Formula & Space group & expt. & Functional & Atomic volume [A^3/atom] \\
\hline
bismuth trichloride & Cmcm & BiCl3 (Pna21): volume 27.58 Å³/atom (diffraction) & r2SCAN+rVV10 & 25.0 \\